rhombohedral CaHgCl2 (R-3m, rhombohedral) by PET-MAD-S 1.6 (machine-learned potential) (remark: without LO-TO splitting) -> highest optical phonon frequency at Γ 277 cm⁻¹
orthorhombic Y5SbP4 (Immm, orthorhombic), [010], [001] shear strain component = +2.25% by SevenNet-0 (machine-learned potential) (remark: without LO-TO splitting) -> highest optical phonon frequency at Γ 294 cm⁻¹
rhombohedral LiLaS2 (R-3m, rhombohedral) by PBEsol+D3 (remark: without LO-TO splitting) -> highest optical phonon frequency at Γ 304 cm⁻¹
cubic ZnO (F-43m, cubic), [001] axis strained uniaxially by +1.2% by DFT-LDA (remark: without LO-TO splitting) -> highest optical phonon frequency at Γ 414 cm⁻¹; vs experiment: ZnO (P63mc): highest zone-centre phonon 552 cm⁻¹ (the silent B1 mode, at 10 K, by inelastic neutron scattering, on a single crystal)
trigonal Ga3N2As (P3m1, trigonal), (10-10)-plane biaxial strain: +1% by PET-MAD-S 1.6 (machine-learned potential) (remark: without LO-TO splitting) -> highest optical phonon frequency at Γ 660 cm⁻¹
B2 CoAl (Pm-3m), +1.2% shear strain between [110] and [001] by vdW-DF-cx (remark: without LO-TO splitting) -> highest optical phonon frequency at Γ 348 cm⁻¹
hexagonal ZrNbGaC (P-6m2, hexagonal) by HSE (remark: without LO-TO splitting) -> highest optical phonon frequency at Γ 621 cm⁻¹
orthorhombic Rb3NaH4Po4 (Imm2, orthorhombic) by r²SCAN (remark: without LO-TO splitting) -> highest optical phonon frequency at Γ 4255 cm⁻¹
rhombohedral YCuAu4 (R3m, rhombohedral) by PET-MAD-S 1.6 (machine-learned potential) (remark: without LO-TO splitting) -> highest optical phonon frequency at Γ 236 cm⁻¹
orthorhombic In4P3Bi (Amm2, orthorhombic), cell parameters taken from In4As3Bi by PET-MAD-S 1.6 (machine-learned potential) (remark: without LO-TO splitting) -> highest optical phonon frequency at Γ 279 cm⁻¹
orthorhombic Mn2CoSn3 (Cmmm, orthorhombic) by GGA-PBEsol (remark: without LO-TO splitting) -> highest optical phonon frequency at Γ 288 cm⁻¹
rhombohedral CsInI2 (R-3m, rhombohedral) by PET-MAD-S 1.6 (machine-learned potential) (remark: without LO-TO splitting) -> highest optical phonon frequency at Γ 70 cm⁻¹
cubic Mg3TlN (Pm-3m, cubic) by r²SCAN (remark: without LO-TO splitting) -> highest optical phonon frequency at Γ 439 cm⁻¹
PdPtCl6 (R-3) by r²SCAN (remark: without LO-TO splitting) -> highest optical phonon frequency at Γ 302 cm⁻¹
tetragonal Rb2AgIrCl6 (I4/m, tetragonal) by r²SCAN (remark: without LO-TO splitting) -> highest optical phonon frequency at Γ 328 cm⁻¹
rhombohedral BaPdZnIn (R3m, rhombohedral), cell parameters taken from BaAuZnIn by r²SCAN (remark: without LO-TO splitting) -> highest optical phonon frequency at Γ 162 cm⁻¹
tetragonal BaHgIn3 (I-4m2, tetragonal) by GGA-PBEsol (remark: without LO-TO splitting) -> highest optical phonon frequency at Γ 160 cm⁻¹
cubic LiTiRhPb (F-43m, cubic), under 5 GPa by r²SCAN (remark: without LO-TO splitting) -> highest optical phonon frequency at Γ 399 cm⁻¹
calcite (CaCO3), (10-10)-plane biaxial strain: +2.25% by GGA-PBEsol (remark: without LO-TO splitting) -> highest optical phonon frequency at Γ 1423 cm⁻¹; vs experiment: CaCO3 (calcite, R-3c): highest zone-centre phonon 1440 cm⁻¹ (powder, film, micro-Raman)
tetragonal Ir2ZnAl (P4/mmm, tetragonal) by SevenNet-0 (machine-learned potential) (remark: without LO-TO splitting) -> highest optical phonon frequency at Γ 318 cm⁻¹
MgHgS2 (R-3m) by DFT-LDA (remark: without LO-TO splitting) -> highest optical phonon frequency at Γ 390 cm⁻¹
tetragonal La2NiN2 (I4/mmm, tetragonal) by GGA-PBEsol (remark: without LO-TO splitting) -> highest optical phonon frequency at Γ 570 cm⁻¹
HfNb3S8 (C2/m) by rVV10 (remark: without LO-TO splitting) -> highest optical phonon frequency at Γ 358 cm⁻¹
rhombohedral MnAgF6 (R-3, rhombohedral) by r²SCAN (remark: doubtful; without LO-TO splitting) -> highest optical phonon frequency at Γ 599 cm⁻¹
InGa2AlAs4 (R3m), on the lattice of InGa2AlP4 by GGA-PBEsol (remark: without LO-TO splitting) -> highest optical phonon frequency at Γ 413 cm⁻¹
orthorhombic Ga3AlPBi3 (Amm2, orthorhombic) by GGA-PBEsol (remark: without LO-TO splitting) -> highest optical phonon frequency at Γ 312 cm⁻¹
L12 ZrPt3 (Pm-3m), +1.5% biaxial strain in the (001) plane by GGA-PBEsol (remark: without LO-TO splitting) -> highest optical phonon frequency at Γ 174 cm⁻¹
tetragonal MgTe (P42/mnm, tetragonal) by LDA+U+SOC (remark: without LO-TO splitting) -> highest optical phonon frequency at Γ 278 cm⁻¹
monoclinic WMoSiGe3 (Cm, monoclinic) by PET-OMAD-S (machine-learned potential) (remark: without LO-TO splitting) -> highest optical phonon frequency at Γ 343 cm⁻¹
BeCd4S2Se3 (Imm2) by GGA-PBEsol (remark: without LO-TO splitting) -> highest optical phonon frequency at Γ 470 cm⁻¹
Sn3Si7 (I-4m2), -1.5% biaxial strain in the (001) plane by r²SCAN (remark: without LO-TO splitting) -> highest optical phonon frequency at Γ 478 cm⁻¹
tetragonal LuInN2 (I41/amd, tetragonal) by GGA-PBEsol (remark: without LO-TO splitting) -> highest optical phonon frequency at Γ 499 cm⁻¹